DFT results

| Formula | Symmetry | Case | Method | Remark | Result | observed |
|---|---|---|---|---|---|---|
| MgZnSi2N4 | P21 | -3% uniaxial strain along [001] | PBE | doubtful | harmonic average of the effective mass of holes over crystal directions 1.380 m0 | - |
| Ge2V3O8 | P21/c | - | PBE+U | - | largest single-site spin moment (m_max) 2.660 Bohr magnetons | - |
| Ru2CoPdSi8 | P4mm | - | MACE-MPA-0 (machine-learned potential) | - | single-crystal elastic constant C44 67.29 GPa | - |
| PtHfS4 | P2/m | - | PBE+D3(BJ) | without LO-TO splitting | ω_max(Γ) 347 cm⁻¹ | - |
| Sn3SiSe8 | Pmmm | - | PBE | - | atomic volume 27 Å³/atom | - |
| GeSi7 | Amm2 | - | GFN1-xTB (tight binding) | - | transverse elastic wave velocity in the polycrystal 4.234 km s⁻¹; θD^el 498.6 K | - |
| Zr2N | P42/mnm | +1.2% axial strain in the [001] direction | r2SCAN | - | avg. transverse strain εT -0.270 % | - |
| WPO5 | Pnma | +1% isotropic strain within the (001) plane | PET-OMAD-S (machine-learned potential) | - | atomic volume 14 Å³/atom | unstrained WPO5 (Pna21): volume 13.67 Å³/atom (diffraction) |
| W2GaCuO8 | P2 | -1.5% isotropic strain within the (001) plane | PBE | - | CBM effective mass 1.43 m0 | - |
| NbMo2N3 | P63/mmc | - | PBE | doubtful: it includes the strain energy of another functional's geometry | E − E(P-3m1 ordering) 2.896 meV atom⁻¹ | - |
| hexagonal-diamond Ge | - | -0.5% axial strain in the [11-20] direction | GFN1-xTB (tight binding) | - | lowest optical-branch frequency at the BZ center (negative for an imaginary mode) 48.85 cm⁻¹ | - |
| monoclinic HfO2 | - | pressurized to 7.5 GPa | LDA (VWN) | - | calculated band gap Eg 4.2 eV | HfO2 (monoclinic, P21/c) at ambient pressure: band gap 5.7 eV |